Calculated properties

zinc chloride (ZnCl2) (Pna21, No. 33)
functional: DFT (PBEsol)
volume: 25 Å3/atom
lab value: ZnCl2 (P21/c): volume 25.10 Å³/atom (diffraction)

Zn2SeTe(11-20) (R3m, No. 160), film 6.2 angstroms in thickness
functional: DFT (LDA)
γ_surf: 0.5 J m⁻²

HfSiSe (P4/nmm), (100) surface, 7.2 Å film
functional: revTPSS
remark: doubtful: it includes the strain energy of another functional's geometry
γ_surf: 1.7 J m⁻²

Ru3Ga (P63/mmc, No. 194)
functional: DFT (PBEsol)
mean density of states in a window of roughly ±0.2 eV centred on E_F: 1.423 states/eV per atom

NiB (Cmcm), (001) surface, 8.9 Å film
functional: DFT (PBE)
mean density of states in a window of roughly ±0.2 eV centred on E_F: 0.294 states/eV per atom

β-tungsten diphosphide(010), film 11.2 angstroms in thickness
functional: DFT (PBE)
γ_surf: 1.4 J m⁻²

Ti2MnCo (P4/mmm, No. 123)
functional: SevenNet-l3i5 (machine-learned potential)
formation energy: -0.5 eV atom⁻¹

Ge4SSe2Te (Pm, No. 6), neutral vacant Se site (site 2 of 2), supercell of 32 atoms
functional: r²SCAN+rVV10
average outward displacement of the defect's nearest neighbors: -0.469 Å
maximum host-atom displacement Δr_max: 0.541 Å

TiFe (R-3m, No. 166)
functional: DFT (PBE)
mean density of states in a window of roughly ±0.4 eV centred on E_F: 0.376 states/eV per atom

HgCdSe2 (P3m1), (11-20) surface, 6.6 Å film
functional: HSEsol
VBM depth below vacuum: 6.3 eV

FeCoB (Fmmm), Cu substituting for Fe, 1 in 12
functional: DFT (PBEsol)
cell parameter a: 4.139 Å
unit-cell parameter b: 6.944 Å
unit cell dimension c: 7.126 Å
average of the 15 shortest interatomic distances from the doping site: 2.462 Å
change in average atomic volume: 0.168 %

PdNiSi (P31m)
functional: DFT (r2SCAN)
mean density of states in a window of roughly ±0.4 eV centred on E_F: 0.215 states/eV per atom

SnGe (P3m1, No. 156), neutral Sn-on-Ge antisite (site 1 of 3), supercell of 24 atoms
functional: DFT (r2SCAN)
average outward displacement of the defect's nearest neighbors: 0.115 Å
maximum host-atom displacement Δr_max: 0.185 Å

HgCd2S2Se(11-20) (P3m1, No. 156), film 8.4 angstroms in thickness
functional: DFT (PBEsol)
electron affinity χ: 4.5 eV

CoPdGe2 (Pmn21, No. 31)
functional: PET-OMat-S (machine-learned potential)
Hill shear modulus: 51.82 GPa
Young's modulus (Voigt–Reuss–Hill average): 138.1 GPa
Voigt-Reuss-Hill Poisson ratio ν_VRH: 0.333
v_L (polycrystal): 4.891 km/s
speed of sound (shear waves, polycrystal): 2.450 km/s
elastic Debye temperature θ_D: 332.2 K

lithium fluoride (LiF), (001)-cut slab, about 10 Å thick, with sodium in place of the outermost lithium
functional: MS2
electron affinity χ: 0.6 eV

BiNb2SbS4 (P-3m1), Br substituting for S (site 2 of 2), 1 in 16
functional: DFT (PBE)
remark: doubtful
substitutional energy: 0.8 eV

Ga8PAs6Sb (Pmm2, No. 25), neutral P-on-As antisite (site 3 of 3), 32-atom supercell, referenced to the pure elements
functional: DFT (PBEsol)
defect formation enthalpy ΔH_f: -0.1 eV

ThFe2CSi (Cmcm, No. 63), neutral Th-on-Fe antisite, 30-atom supercell, referenced to the pure elements
functional: DFT (PBEsol)
defect formation enthalpy ΔH_f: 3.5 eV

Ca2P (R-3m), (11-20) surface, 18.7 Å film
functional: DFT (r2SCAN)
mean density of states in a window of roughly ±0.2 eV centred on E_F: 0.455 states/eV per atom

aluminum nitride (AlN), (10-10) surface plane, film 13.5 angstroms in thickness
functional: HSE06@PBE
VBM depth below vacuum: 6.6 eV
lab value: AlN (P63mc): ionisation energy 9.5 eV (air-exposed epitaxial film, unchanged after sputter and anneal, synchrotron ARUPS)

NbMoS2Se2 (P-6m2, No. 187), neutral Nb-on-Mo antisite, supercell of 24 atoms
functional: r²SCAN+D3(BJ)
remark: doubtful
mean density of states in a window of roughly ±0.4 eV centred on E_F: 0.488 states/eV per atom

Cr2CO (P-6m2), (11-20) surface, 6.8 Å film
functional: AM05
remark: doubtful: it includes the strain energy of another functional's geometry
γ_surf: 2.4 J m⁻²

CdHgSTe (R3m), Ag substituting for Cd, 1 in 7
functional: DFT (PBEsol)
remark: doubtful
total spin magnetic moment of the cell: 0.187 μ_B
maximum site-projected spin moment: 0.018 μ_B